{"compound": "orthorhombic PbBrCl", "space_group": "#62", "method": "r2SCAN+rVV10", "compression modulus [GPa]": 36}
{"compound": "monoclinic Gd2Mo4O15", "space_group": "#14", "system": "gap: own, wavelength: 589, thickness: 30", "method": "r2SCAN+U", "calculated blueshift of the optical absorption onset from the electronic band gap [eV]": 0.16, "calculated Kane parameter Ep for the transition across the lowest direct bandgap [eV]": 0.00, "n at 589 nm": 2.17, "birefringence at 589 nm": 0.075}
{"compound": "cubic BaPtAs", "space_group": "#198", "method": "PBEsol", "ρ(300 K) [micro-ohm cm]": 148.3}
{"compound": "tetragonal Hf3SiO8", "space_group": "#121", "method": "DD-r2SCANH with spin-orbit coupling", "calculated bandgap energy [eV]": 7.26}
{"compound": "palladosilicide (Pd2Si)", "method": "r2SCAN, from the Fermi surface", "mean plasma energy ħω_p [eV]": 4.45, "experiment": "plasma energy 2.8 eV (Drude fit to optical constants)"}
{"compound": "MgAg3Al", "space_group": "P21/c", "system": "(11-4) surface", "method": "r²SCAN", "work function Φ [eV]": 4.16}
{"compound": "CoHf2N2", "space_group": "I4/mmm", "system": "compare: mixture", "method": "RPBE", "volume V from the Hammer–Hansen–Nørskov functional (RPBE) [A^3/atom]": 12.05, "formation energy computed using the RPBE functional [eV atom⁻¹]": -1.212, "RPBE max. site moment [μB]": 0.77}
{"compound": "tetragonal Rb2KScF6", "method": "HSE06", "optical birefringence at a wavelength of 193 nm based on the HSE06 electronic structure": 0.002, "193 nm refractive index calculated with the HSE06 hybrid functional": 1.50}
{"compound": "tetragonal Ag2MgSiSe4", "space_group": "#82", "method": "r2SCAN+rVV10", "r2SCAN-BTE phonon thermal conductivity at 300 K, maximised over all directions [W m⁻¹ K⁻¹]": 0.46}
{"compound": "trigonal In2Sb4S9", "space_group": "#165", "method": "HSE06+D3", "calculated bandgap energy [eV]": 0.57}
{"compound": "orthorhombic TiNiSi", "system": "(201) slab, ISPIN = 1", "method": "r²SCAN", "work function Φ [eV]": 4.18}
{"compound": "orthorhombic SiS", "space_group": "#63", "system": "(010) slab", "method": "r²SCAN", "ionisation energy [eV]": 5.12}
{"compound": "orthorhombic CsAgCu2Cl4", "space_group": "#23", "method": "r2SCAN+rVV10", "magnetization M [Bohr magnetons per atom]": 0.00}
{"compound": "zincospiroffite (Zn2Te3O8)", "method": "AMSET without the carriers' screening of phonons (r2SCAN's bands fitted to HSE06's, with spin-orbit coupling)", "AMSET-calculated electron mobility μe at 900 K [cm²/(V s)]": 1, "AMSET-calculated power factor (PF) at 900 K, maximised over electron concentration [μW/(cm K²)]": 2.1, "Seebeck coefficient calculated with AMSET at 900 K and an electron concentration of 10¹⁹ cm⁻³ [μV/K]": -526, "peak n-type ZT at 900 K with an assumed lattice thermal conductivity": 0.18, "AMSET electron mobility along the second-best axis at 900 K [cm²/(V s)]": 0.0, "electron POP scattering rate at 900 K (undoped crystal) [per ps]": 1089.9}
{"compound": "KBaGdMo3O12", "space_group": "Cc", "method": "r2SCAN+U, with HSE06's ε∞", "highest zone-centre vibrational frequency including the LO shift [1/cm]": 964}
{"compound": "orthorhombic BeAl2O4", "space_group": "#62", "method": "HSE06", "calculated direct gap Eg^dir [eV]": 8.33, "experiment": "band gap 9.0 eV (single crystal, 300 K, estimate from VUV reflection and luminescence excitation spectra)"}